{"compound": "InGa5P3As3", "space_group": "Pmm2", "system": "Si substituting for As (site 1 of 2), 1 in 6", "method": "r²SCAN", "lattice constant a [Å]": 3.972, "lattice constant b [Å]": 11.97, "lattice constant c [Å]": 5.623, "mean distance from the doped site to its 4 nearest neighbours [Å]": 2.390, "change in volume per atom [%]": -0.262}
{"compound": "Zn2CdS3", "space_group": "R3m", "method": "r²SCAN", "lattice constant a [Å]": 3.908, "lattice constant c [Å]": 29.14}
{"compound": "NaCN4H3O", "space_group": "Pmma", "method": "HSE06+D3", "lattice constant a [Å]": 6.325, "lattice constant b [Å]": 5.792, "lattice constant c [Å]": 5.582, "experimental value": "a = 6.45, b = 5.868, c = 5.624 Å (diffraction, on the paper's own axes)"}
{"compound": "GaIn6P3As4", "space_group": "R3m", "system": "silicon-on-arsenic substitution (Si_As) (site 4 of 4), sublattice concentration 1/16", "method": "r²SCAN", "lattice constant a [Å]": 4.205, "lattice constant c [Å]": 72.52, "mean distance from the doped site to its 4 nearest neighbours [Å]": 2.567, "change in volume per atom [%]": -0.137}
{"compound": "Zn6SSe2Te3", "space_group": "P3m1", "system": "arsenic-on-selenium substitution (As_Se) (site 2 of 2), 16.7% As doping", "method": "r²SCAN", "lattice constant a [Å]": 4.121, "lattice constant c [Å]": 20.35, "mean distance from the doped site to its 4 nearest neighbours [Å]": 2.397, "change in volume per atom [%]": -0.452}
{"compound": "Mo3W2Nb", "space_group": "Cmmm", "method": "r²SCAN", "lattice constant a [Å]": 4.502, "lattice constant b [Å]": 9.554, "lattice constant c [Å]": 4.481, "density [g/cm³]": 12.89, "mean distance to the nearest neighbour [Å]": 2.740, "shortest distance between two atoms [Å]": 2.731}
{"compound": "chalcopyrite CuAlSe2", "space_group": "I-42d", "system": "Cd substituting for Cu, 1 in 10", "method": "r²SCAN", "lattice constant a [Å]": 5.652, "lattice constant c [Å]": 11.13, "mean distance from the doped site to its 4 nearest neighbours [Å]": 2.660, "change in volume per atom [%]": 2.815}
{"compound": "CoMoTi2", "space_group": "P4/mmm", "method": "r²SCAN", "lattice constant a [Å]": 4.328, "lattice constant c [Å]": 3.076}